Relaxed structures from a DFT study of Se on S's site in ZnS (F-43m)

They can include metastable forms and reference structures, such as a clean host or a free molecule. Learned potentials proposed many of the starting structures, and made any amorphous part.

A periodic cell (S26SeZn27), relaxed in r2SCAN:
54
Lattice="-8.0852 0 8.0852 0 8.0852 8.0852 -8.0852 8.0852 0" pbc="T T T"
Zn -2.693 0.004 2.694
Zn -5.388 2.701 2.694
Zn -0.045 2.75 2.742
Zn -8.083 5.393 2.695
Zn -5.338 8.044 2.741
S -4.04 4.041 4.044
S -6.736 6.726 4.052
S -9.44 9.429 4.054
Zn -5.387 0.004 5.385
Zn -8.084 2.7 5.386
Zn -2.694 2.701 5.39
Zn -10.777 5.396 5.39
Zn -5.387 5.395 5.388
Zn -8.083 8.089 5.389
S -6.737 4.052 6.724
S -9.428 6.737 6.739
S -4.039 6.734 6.736
S -12.115 9.427 6.725
S -6.736 9.429 6.737
S -9.43 12.127 6.737
Zn -5.338 2.751 8.036
Zn -0.046 8.042 8.034
Zn -10.781 2.699 8.085
Zn -13.472 5.392 8.085
Zn -8.082 5.395 8.084
Zn -2.692 5.396 8.082
Zn -10.777 8.09 8.084
Zn -5.386 8.089 8.083
Zn -8.084 10.785 8.083
S -9.442 4.052 9.428
S -12.112 6.724 9.43
S -6.735 6.737 9.431
Se -14.82 9.434 9.431
S -9.429 9.43 9.432
S -4.039 9.431 9.434
S -12.111 12.14 9.437
S -6.736 12.127 9.432
S -9.44 14.809 9.436
Zn -10.778 5.393 10.781
Zn -5.39 5.397 10.778
Zn -8.083 8.089 10.781
Zn -10.776 10.784 10.778
S -9.431 6.735 12.128
S -12.112 9.434 12.139
S -6.734 9.432 12.128
S -14.816 12.139 12.141
S -9.432 12.126 12.127
S -12.124 14.819 12.126
Zn -8.085 5.395 13.475
Zn -10.778 8.088 13.475
Zn -13.474 10.783 13.477
S -9.442 9.436 14.811
S -12.124 12.126 14.822
S -14.814 14.809 14.811

A periodic cell (S26SeZn27, charge +2), relaxed in r2SCAN with forces of up to 0.11 eV/Å left:
54
Lattice="-8.0852 0 8.0852 0 8.0852 8.0852 -8.0852 8.0852 0" pbc="T T T"
Zn -5.267 7.966 2.944
Zn -2.976 5.672 2.967
Zn -8.111 10.808 3.321
S -4.033 3.992 4.012
S -6.82 6.759 4.023
S -9.512 9.329 4.212
Zn -5.371 5.44 5.294
Zn -5.394 0.01 5.383
Zn -10.765 5.383 5.409
Zn -8.091 8.034 5.534
Zn -10.816 10.789 5.479
Zn -5.337 10.786 5.537
Zn -8.091 13.511 5.479
S -6.711 4.08 6.545
S -4.051 6.741 6.682
S -9.436 6.654 6.845
S -12.162 9.416 6.784
S -6.726 9.416 6.786
S -9.44 12.133 6.76
Zn -5.326 2.888 7.928
Zn -0.194 8.017 7.919
Zn -7.929 5.348 8.022
Zn -2.656 10.627 8.019
Zn -2.721 5.414 8.062
Zn -10.749 8.12 8.102
Zn -5.368 8.062 8.094
Zn -8.092 10.782 8.091
Zn -5.422 13.445 8.102
Se -15.288 9.886 9.181
S -8.836 3.435 9.259
S -6.718 6.702 9.438
S -12.193 6.797 9.427
S -9.43 9.439 9.442
S -4.012 9.408 9.435
S -6.75 12.12 9.434
S -12.138 12.159 9.418
S -9.468 14.829 9.412
Zn -8.059 8.097 10.729
Zn -10.773 10.822 10.729
Zn -5.402 10.756 10.724
Zn -8.123 13.471 10.724
Zn -13.444 13.5 10.795
Zn -10.798 16.145 10.792
S -9.385 6.725 12.104
S -6.711 9.405 12.086
S -12.151 9.515 12.114
S -9.456 12.15 12.092
S -12.116 14.812 12.172
S -14.716 12.204 12.299
Zn -8.081 10.779 13.345
Zn -10.831 8.067 13.385
S -9.472 9.407 14.63
S -12.046 12.133 14.928
S -14.807 14.855 14.868

A periodic cell (S63SeZn64), relaxed in r2SCAN:
128
Lattice="-10.7802 0 10.7802 0 10.7802 10.7802 -10.7802 10.7802 0" pbc="T T T"
Zn -2.696 2.697 -0.001
Zn -5.391 5.391 -0.001
Zn -8.086 8.085 -0.001
Zn -2.698 0.001 2.695
Zn -5.389 2.697 2.696
Zn -0.052 2.747 2.745
Zn -8.084 5.392 2.696
Zn -2.704 5.401 2.696
Zn -10.78 8.085 2.693
Zn -5.382 8.079 2.696
Zn -8.034 10.729 2.748
S -4.042 4.042 4.044
S -6.735 6.736 4.044
S -9.435 9.412 4.062
S -12.146 12.125 4.061
Zn -5.391 0.001 5.389
Zn -8.085 2.697 5.391
Zn -2.704 2.699 5.399
Zn -10.781 5.391 5.389
Zn -5.39 5.392 5.39
Zn -0.001 5.401 5.398
Zn -13.476 8.085 5.39
Zn -8.083 8.078 5.399
Zn -2.695 8.086 5.39
Zn -10.781 10.782 5.393
Zn -5.381 10.78 5.398
S -6.736 4.043 6.738
S -9.437 6.736 6.736
S -4.042 6.736 6.738
S -12.128 9.429 6.739
S -6.735 9.429 6.737
S -14.822 12.121 6.737
S -9.431 12.127 6.737
S -12.128 14.823 6.737
Zn -8.085 0.002 8.085
Zn -10.779 2.696 8.084
Zn -5.38 2.699 8.075
Zn -13.476 5.391 8.084
Zn -8.084 5.402 8.075
Zn -2.695 5.391 8.085
Zn -16.171 8.086 8.084
Zn -10.78 8.087 8.085
Zn -5.39 8.086 8.085
Zn -0.002 8.077 8.076
Zn -13.475 10.781 8.085
Zn -8.085 10.781 8.084
Zn -2.705 10.78 8.075
Zn -10.781 13.477 8.084
Zn -5.39 13.477 8.085
Zn -8.085 16.171 8.085
S -9.434 4.061 9.415
S -12.13 6.738 9.43
S -6.736 6.735 9.432
S -14.821 9.429 9.431
S -9.432 9.431 9.433
S -4.042 9.429 9.431
S -17.496 12.126 9.414
S -12.127 12.127 9.433
S -6.737 12.125 9.433
S -14.823 14.823 9.432
S -9.434 14.821 9.432
S -12.13 17.516 9.431
Zn -8.036 2.747 10.727
Zn -0.05 10.732 10.73
Zn -10.782 5.395 10.779
Zn -5.381 5.401 10.779
Zn -13.475 8.087 10.78
Zn -8.085 8.085 10.78
Zn -2.704 8.078 10.778
Zn -16.168 10.78 10.779
Zn -10.781 10.782 10.78
Zn -5.389 10.781 10.779
Zn -13.477 13.477 10.78
Zn -8.085 13.477 10.78
Zn -10.781 16.172 10.779
S -12.146 4.06 12.128
S -14.824 6.736 12.123
S -9.432 6.733 12.129
S -17.5 9.413 12.126
S -12.127 9.431 12.129
S -6.738 9.43 12.127
Se -20.211 12.127 12.129
S -14.824 12.126 12.128
S -9.432 12.126 12.128
S -4.042 12.127 12.127
S -17.501 14.838 12.127
S -12.127 14.821 12.127
S -6.737 14.821 12.129
S -14.821 17.517 12.132
S -9.431 17.515 12.127
S -12.146 20.195 12.128
Zn -8.083 5.393 13.476
Zn -10.781 8.085 13.475
Zn -5.39 8.087 13.475
Zn -13.477 10.781 13.475
Zn -8.085 10.781 13.475
Zn -16.169 13.478 13.476
Zn -10.781 13.476 13.475
Zn -13.475 16.172 13.476
S -12.128 6.735 14.825
S -14.822 9.429 14.825
S -9.434 9.43 14.823
S -17.5 12.128 14.841
S -12.128 12.125 14.822
S -6.737 12.127 14.823
S -20.213 14.839 14.84
S -14.82 14.822 14.824
S -9.432 14.821 14.823
S -17.516 17.519 14.824
S -12.127 17.516 14.823
S -14.824 20.21 14.824
Zn -8.085 8.087 16.17
Zn -10.781 10.781 16.171
Zn -18.865 13.479 16.171
Zn -13.475 13.477 16.17
Zn -16.17 16.172 16.17
S -12.129 9.43 17.518
S -14.823 12.13 17.517
S -9.432 12.125 17.518
S -17.517 14.822 17.52
S -12.127 14.821 17.517
S -20.208 17.516 17.518
S -14.823 17.516 17.518
S -17.517 20.212 17.517
S -12.145 12.126 20.195
S -14.824 14.821 20.213
S -17.517 17.515 20.213
S -20.213 20.194 20.195

A periodic cell (S26SeZn27), relaxed in HSE06:
54
Lattice="-8.0852 0 8.0852 0 8.0852 8.0852 -8.0852 8.0852 0" pbc="T T T"
Zn -2.693 0.004 2.694
Zn -5.388 2.701 2.694
Zn -0.045 2.75 2.742
Zn -8.083 5.393 2.695
Zn -5.338 8.044 2.741
S -4.04 4.041 4.044
S -6.736 6.726 4.052
S -9.44 9.429 4.054
Zn -5.387 0.004 5.385
Zn -8.084 2.7 5.386
Zn -2.694 2.701 5.39
Zn -10.777 5.396 5.39
Zn -5.387 5.395 5.388
Zn -8.083 8.089 5.389
S -6.737 4.052 6.724
S -9.428 6.737 6.739
S -4.039 6.734 6.736
S -12.115 9.427 6.725
S -6.736 9.429 6.737
S -9.43 12.127 6.737
Zn -5.338 2.751 8.036
Zn -0.046 8.042 8.034
Zn -10.781 2.699 8.085
Zn -13.472 5.392 8.085
Zn -8.082 5.395 8.084
Zn -2.692 5.396 8.082
Zn -10.777 8.09 8.084
Zn -5.386 8.089 8.083
Zn -8.084 10.785 8.083
S -9.442 4.052 9.428
S -12.112 6.724 9.43
S -6.735 6.737 9.431
Se -14.82 9.434 9.431
S -9.429 9.43 9.432
S -4.039 9.431 9.434
S -12.111 12.14 9.437
S -6.736 12.127 9.432
S -9.44 14.809 9.436
Zn -10.778 5.393 10.781
Zn -5.39 5.397 10.778
Zn -8.083 8.089 10.781
Zn -10.776 10.784 10.778
S -9.431 6.735 12.128
S -12.112 9.434 12.139
S -6.734 9.432 12.128
S -14.816 12.139 12.141
S -9.432 12.126 12.127
S -12.124 14.819 12.126
Zn -8.085 5.395 13.475
Zn -10.778 8.088 13.475
Zn -13.474 10.783 13.477
S -9.442 9.436 14.811
S -12.124 12.126 14.822
S -14.814 14.809 14.811

A periodic cell (S26SeZn27, charge +2), relaxed in HSE06 with forces of up to 0.22 eV/Å left:
54
Lattice="-8.0852 0 8.0852 0 8.0852 8.0852 -8.0852 8.0852 0" pbc="T T T"
Zn -2.953 5.652 2.933
Zn -5.275 7.975 2.925
Zn -8.116 10.815 3.34
S -4.018 3.995 4.004
S -6.821 6.77 4.016
S -9.514 9.324 4.215
Zn -5.375 5.436 5.286
Zn -10.764 5.381 5.411
Zn -8.098 8.027 5.54
Zn -10.824 10.781 5.482
Zn -5.331 10.796 5.544
Zn -8.084 13.517 5.485
S -6.715 4.078 6.547
S -4.049 6.739 6.672
S -12.169 9.412 6.792
S -6.725 9.416 6.782
S -9.445 12.134 6.752
S -9.442 6.648 6.856
Zn -5.33 2.887 7.93
Zn -0.194 8.02 7.921
Zn -7.927 5.351 8.025
Zn -2.657 10.624 8.022
Zn -2.721 5.416 8.063
Zn -10.75 8.12 8.104
Zn -5.366 8.06 8.093
Zn -8.093 10.786 8.087
Zn -5.426 13.446 8.1
Se -15.31 9.906 9.198
S -8.816 3.418 9.26
S -6.716 6.701 9.439
S -12.194 6.795 9.424
S -9.428 9.44 9.441
S -4.011 9.407 9.435
S -6.748 12.118 9.438
S -12.142 12.158 9.418
S -9.468 14.835 9.416
Zn -8.061 8.094 10.73
Zn -10.775 10.821 10.729
Zn -5.398 10.757 10.726
Zn -8.123 13.472 10.724
Zn -13.442 13.501 10.798
Zn -10.802 16.144 10.797
S -9.384 6.709 12.098
S -6.712 9.404 12.083
S -12.164 9.516 12.109
S -9.457 12.152 12.09
S -12.114 14.809 12.174
S -14.713 12.208 12.302
Zn -8.082 10.78 13.342
Zn -10.826 8.07 13.375
Zn -5.392 8.096 13.464
S -9.47 9.408 14.63
S -12.039 12.137 14.94
S -14.803 14.865 14.872

A periodic cell (S26SeZn27, charge +2), relaxed in DD-RSH-CAM:
54
Lattice="-8.0852 0 8.0852 0 8.0852 8.0852 -8.0852 8.0852 0" pbc="T T T"
Zn -2.933 5.63 2.904
Zn -5.303 8.003 2.902
Zn -8.11 10.81 3.372
S -4.02 3.986 3.992
S -6.825 6.769 4.009
S -9.522 9.316 4.232
Zn -5.372 5.435 5.274
Zn -10.763 5.38 5.414
Zn -8.094 8.015 5.545
Zn -10.831 10.784 5.487
Zn -5.318 10.79 5.55
Zn -8.086 13.526 5.488
S -6.715 4.079 6.54
S -4.05 6.741 6.664
S -12.173 9.414 6.795
S -6.727 9.418 6.782
S -9.44 12.133 6.753
S -9.439 6.643 6.865
Zn -5.331 2.891 7.93
Zn -0.2 8.022 7.923
Zn -7.922 5.347 8.031
Zn -2.655 10.619 8.029
Zn -2.724 5.417 8.054
Zn -10.752 8.118 8.102
Zn -5.364 8.058 8.086
Zn -8.093 10.783 8.091
Zn -5.423 13.448 8.101
Se -15.311 9.909 9.208
S -8.823 3.425 9.288
S -6.708 6.701 9.437
S -12.198 6.803 9.426
S -9.431 9.439 9.443
S -4.01 9.4 9.435
S -6.75 12.122 9.435
S -12.142 12.165 9.415
S -9.473 14.832 9.411
Zn -8.054 8.095 10.725
Zn -10.775 10.825 10.726
Zn -5.402 10.751 10.719
Zn -8.127 13.471 10.722
Zn -13.442 13.498 10.802
Zn -10.798 16.141 10.8
S -9.378 6.713 12.083
S -6.708 9.404 12.085
S -12.16 9.521 12.1
S -9.459 12.154 12.091
S -12.114 14.81 12.178
S -14.703 12.216 12.321
Zn -8.083 10.779 13.34
Zn -10.826 8.067 13.362
Zn -5.394 8.093 13.467
S -9.473 9.41 14.624
S -12.033 12.136 14.948
S -14.805 14.868 14.879

A periodic cell (S26SeZn27), relaxed in DD-RSH-CAM:
54
Lattice="-8.0852 0 8.0852 0 8.0852 8.0852 -8.0852 8.0852 0" pbc="T T T"
Zn -2.693 0.004 2.694
Zn -5.388 2.701 2.694
Zn -0.045 2.75 2.742
Zn -8.083 5.393 2.695
Zn -5.338 8.044 2.741
S -4.04 4.041 4.044
S -6.736 6.726 4.052
S -9.44 9.429 4.054
Zn -5.387 0.004 5.385
Zn -8.084 2.7 5.386
Zn -2.694 2.701 5.39
Zn -10.777 5.396 5.39
Zn -5.387 5.395 5.388
Zn -8.083 8.089 5.389
S -6.737 4.052 6.724
S -9.428 6.737 6.739
S -4.039 6.734 6.736
S -12.115 9.427 6.725
S -6.736 9.429 6.737
S -9.43 12.127 6.737
Zn -5.338 2.751 8.036
Zn -0.046 8.042 8.034
Zn -10.781 2.699 8.085
Zn -13.472 5.392 8.085
Zn -8.082 5.395 8.084
Zn -2.692 5.396 8.082
Zn -10.777 8.09 8.084
Zn -5.386 8.089 8.083
Zn -8.084 10.785 8.083
S -9.442 4.052 9.428
S -12.112 6.724 9.43
S -6.735 6.737 9.431
Se -14.82 9.434 9.431
S -9.429 9.43 9.432
S -4.039 9.431 9.434
S -12.111 12.14 9.437
S -6.736 12.127 9.432
S -9.44 14.809 9.436
Zn -10.778 5.393 10.781
Zn -5.39 5.397 10.778
Zn -8.083 8.089 10.781
Zn -10.776 10.784 10.778
S -9.431 6.735 12.128
S -12.112 9.434 12.139
S -6.734 9.432 12.128
S -14.816 12.139 12.141
S -9.432 12.126 12.127
S -12.124 14.819 12.126
Zn -8.085 5.395 13.475
Zn -10.778 8.088 13.475
Zn -13.474 10.783 13.477
S -9.442 9.436 14.811
S -12.124 12.126 14.822
S -14.814 14.809 14.811
